Within r2SCAN, GaCsS$_{3}$ (space group P2$_{1}$/c) is found to have an average volume per atom of 30 Å³/atom.
Sn$_{3}$RaO$_{4}$ (space group P$\bar{6}$2c) was studied in r2SCAN, where its average volume per atom equals 20 Å³/atom.
In experiments on LaCuOSe (P4/nmm), the volume is 18.19 Å³/atom (diffraction). LaCuOSe (lanthanum copper oxyselenide) (space group P4/nmm) was studied in r2SCAN, where its average volume per atom equals 18 Å³/atom.
Experimentally, La2MgTiO6 (P21/c) has a volume of 12.10 Å³/atom (diffraction). Within r2SCAN, La2MgTiO6 (space group P21/c) is found to have an average volume per atom of 12 Å³/atom.
Al$_{4}$CdAs$_{4}$S (space group R3m) was studied in r2SCAN, where its average volume per atom equals 23 Å³/atom.
GdNa$_{2}$KBr$_{6}$ (space group R3) was studied in r2SCAN, where its average volume per atom equals 33 Å³/atom.
V$_{5}$Si$_{4}$ (space group Pnma) was studied in r2SCAN, where its average volume per atom equals 13 Å³/atom.
ReTiSi (space group P$\bar{6}$2m) was studied in r2SCAN, where its average volume per atom equals 14 Å³/atom.
Within r²SCAN+rVV10, VTe$_{3}$ (space group Cmcm) is found to have an average volume per atom of 25 Å³/atom.
Within HSE06, CdAg$_{2}$SiS$_{4}$ (space group Pc) is found to have an average volume per atom of 23 Å³/atom.
Ga$_{7}$Li$_{2}$ (space group Cm) was studied in r²SCAN+rVV10, where its average volume per atom equals 19 Å³/atom.
In the lab, Cu3PSe4 (Pmn21) shows a volume of 20.45 Å³/atom (diffraction). Within r2SCAN, enargite-type copper selenophosphate is found to have an average volume per atom of 20 Å³/atom.
AlBiTeO$_{6}$ (space group P312) was studied in r²SCAN+rVV10, where its average volume per atom equals 12 Å³/atom.
WC-type ZrSe was studied in r2SCAN, where its average volume per atom equals 20 Å³/atom.
Within r2SCAN, Mn5Co3 (space group Im-3m) is found to have an average volume per atom of 12 Å³/atom.
Within r²SCAN+rVV10, HgAg$_{2}$SiSe$_{2}$S$_{2}$ (space group C2) is found to have an average volume per atom of 23 Å³/atom.
Within r2SCAN, ErYAl (space group Pnma) is found to have an average volume per atom of 26 Å³/atom.
Experimentally, Ag3AsS4 (Pmn21) has a volume of 22.33 Å³/atom (diffraction). Ag3AsS4 (space group Pmn21) was studied in r²SCAN+rVV10, where its average volume per atom equals 22 Å³/atom.
Within HSE06, Ag8Ga7SbO16 (space group R-3m) (no spin) is found to have an average volume per atom of 13 Å³/atom.
PbPd$_{6}$Te$_{2}$ (space group I4mm) was studied in r2SCAN, where its average volume per atom equals 19 Å³/atom.
Within r²SCAN+U, Zn$_{7}$Fe$_{4}$SnP$_{8}$O$_{32}$ (space group P1) is found to have an average volume per atom of 12 Å³/atom.
BaTiP$_{2}$O$_{8}$ (space group C2/m) was studied in r2SCAN, where its average volume per atom equals 14 Å³/atom.
Within r2SCAN, Al$_{6}$Nb$_{18}$C$_{12}$O (space group P$\bar{6}$2m) (non-spin-polarized) is found to have an average volume per atom of 13 Å³/atom.
Within r²SCAN+U, YZn$_{2}$FeTi$_{2}$P$_{6}$O$_{24}$ (space group R3) is found to have an average volume per atom of 12 Å³/atom.